formula & space group & system & theory & calculated E_gap [eV] & experiment \\
\hline
(0 0 1)-oriented Ti surface & Fm-3m & film thickness 6.1 Å & r²SCAN & 0.00 & bulk Ti (hexagonal): band gap = 0 eV (a metal, no gap) \\
(10-10)-oriented C14 Laves phase Mg2Cu3Si surface & - & film thickness 4.3 Å & AM05 & 0.00 & - \\
alpha-PbF2 & Pnma & (010) surface, 7.7 Å film & PBE0@PBE & 6.47 & bulk PbF2 (phase not stated): band gap = 5.8 eV (300 K) \\
CrSiTe3 & R-3 & 2D form, layer count 2 & HSE06 & 1.02 & bulk CrSiTe3 (layered rhombohedral R-3): band gap = 0.4 eV (single crystal, 300 K, UV-visible absorption) \\
CaZrSi2 & Amm2 & (010) surface, 4.1 Å film & r²SCAN & 0.00 & - \\
InTe & P6_3/mmc & 2D form, layer count 3 & HSE06 & 1.25 & InTe (P63/mmc): band gap = 2.1 eV (film, 1 layer, scanning tunnelling spectroscopy) \\
Ge2NBr & Pmn2_1 & - & r2SCAN+rVV10 & 0.94 & - \\
(0 0 1)-oriented pyrite-type PdAs2 surface & - & film thickness 11.9 Å & PBE & 0.00 & - \\
(1 1 0)-oriented B1 NaBr surface & - & film thickness 4.3 Å & HSE06 & 5.05 & bulk NaBr (Fm-3m): band gap = 7.7 eV (single crystal) \\
(10-10)-oriented IrCo3Ni2 surface & P-3m1 & film thickness 8.8 Å & vdW-DF-C09 & 0.00 & - \\
(11-20)-oriented YInN2 surface & R-3m & film thickness 3.4 Å & PBE & 0.40 & - \\
Ge2Si & P3m1 & (11-20) surface, 7.9 Å film, hydrogen-capped & LDA & 1.15 & - \\